Q: What does r²SCAN give for cubic LiPdBe<sub>2</sub> [F-43m, no. 216]?
A: The calculated density is 5.17 g cm⁻³, the crystal binding energy relative to isolated atoms is 3.49 eV per atom and the N(E<sub>F</sub>) is 0.287 per eV per atom.

Task: estimate the r²SCAN result for rhombohedral InGaSe<sub>2</sub> [R3m, no. 160].
Answer: magnetization M 0.00 μ_B/atom

Task: estimate the PBEsol result for cubic Ru<sub>2</sub>ZrGa [Fm-3m, no. 225].
Answer: enthalpy of formation -0.54 eV per atom

Task: estimate the a calculation of effective masses (r2SCAN on HSE06's structure, without spin-orbit coupling) result for trigonal YSnSbO<sub>6</sub> [P321, no. 150].
Answer: splitting between the spin-up and spin-down valence band maxima 0.00 eV

Q: What does PBEsol, at 300 K with vibrations give for D022 NbGa<sub>3</sub>?
A: The PBEsol volume at room temperature including vibrational effects is 15.62 A^3/atom.
Experiment gives it a volume of 15.65 Å³/atom (293 K, diffraction).

Q: What does r2SCAN+rVV10 give for monoclinic Bi<sub>7</sub>Ni<sub>2</sub>I<sub>4</sub> [C2/m, no. 12]?
A: The calculated energy gap is 0.00 eV.

Q: What does PBEsol with the coupling to phonons give for YRh2B2C [I4/mmm]?
A: The Sommerfeld coefficient is 6.74 mJ/(mol K²).

Q: What does r²SCAN give for BaGeF6 [R-3m] (remark: without LO-TO splitting)?
A: The highest optical phonon frequency at Γ is 627 1/cm.

Q: What does r2SCAN+rVV10 give for SnI2 [C2/m]?
A: The effective hole mass m<sub>h</sub>* along the direction of largest mass is 0.96 m_e, the vertical energy spacing from the valence band edge to the next band below is 0.75 eV, the minimum energy separation to the next conduction band for states near the CBM is 0.38 eV and the minimum splitting between the top two valence bands near the VBM is 0.57 eV.

Q: What does G0W0 with spin-orbit coupling give for RbCl3 [P4/mmm]?
A: The calculated energy gap is 4.42 eV.

Q: What does time-dependent LDA give for rhombohedral HfTiN<sub>2</sub> [R-3m, no. 166]?
A: The TDDFT principal electron energy-loss peak position is 23.6 eV.

Q: What does r2SCAN, of the electrons alone give for LiMgVO4 [Imma]?
A: The index of refraction (n) is 1.893 and the double refraction is 0.044.

Task: estimate the r²SCAN result for orthorhombic CsKP<sub>3</sub> [Fmmm, no. 69].
Answer: volume 32.7 A^3/atom

Task: estimate the r²SCAN result for HfTi2Sb [P42/mmc].
Answer: enthalpy of formation -0.35 eV per atom

Q: What does r²SCAN give for trigonal barium metatantalate (BaTa<sub>2</sub>O<sub>6</sub>) [P-31m, no. 162]?
A: The magnetization M is 0.00 μ_B/atom.

Task: estimate the a learned potential, at 300 K with vibrations, on a structure that the potential relaxed and DFT didn't result for orthorhombic Ni<sub>4</sub>BeB<sub>4</sub> [Immm, no. 71].
Answer: volume at room temperature from a machine-learned potential including vibrational effects 8.14 A^3/atom